DFT results

Mo by DFT (PBE) -> volume 15.8 Å³ per atom [expt.: volume 15.57 Å³/atom (diffraction)]
Co2NiSi6 in P-3m1 by DFT-LDA -> density of states within about 0.2 eV of the Fermi level 0.223 states/eV per atom
ZrTaCN in R3m, neutral N vacancy, 28-atom cell by DFT (PBE) -> mean outward shift of the defect site's first shell of neighbours 0.051 Å, largest shift of a host atom 0.068 Å
ScAlO3 in R3c, neutral H interstitial, 70-atom cell by r2SCAN meta-GGA -> net spin moment of the cell 1 μB, largest spin moment on one atom 0.087 μB
Au by PET-OMat-S (machine-learned potential) -> volume 17.9 Å³ per atom [expt.: volume 16.88 Å³/atom (293 K, diffraction)]
LiCrSSe(11-20) slab in R3m, film thickness 5.4 Å by vdW-DF-cx -> net moment 0.75 μB per atom
orthorhombic CrI2, free-standing 2D crystal, 4 monolayers by PET-OMat-S+D3(BJ) (machine-learned potential) -> cleavage energy 0.27 J/m²
Cu2O(111) slab in Pn-3m, film thickness 7.5 Å by HSE03 -> calculated band gap 1.62 eV [expt.: bulk Cu2O (Pn-3m): band gap 2.1 eV (direct)]
Sc6AlInN8 in Pmm2 by DFT (PBEsol) -> volume 11.0 Å³ per atom
GeS, V_{Ge}^0 in a sheet, periodic cell with 32 atoms by DFT (PBE) -> electron affinity 4.88 eV
Hf4ZrTiN4 in Pm by DFT-LDA (remark: doubtful: it includes the strain energy of another functional's geometry) -> energy of mixing from Hf2ZrN2 and Hf2TiN2 in the P2/m structure 14.65 meV/atom
2H-SnS2 in P-3m1, sheet, 3 layers by HSE03 -> calculated smallest direct gap 2.362 eV [expt.: bulk SnS2 (CdI2 type (C6), P-3m1): smallest direct gap 2.88 eV (direct transition, optical absorption)]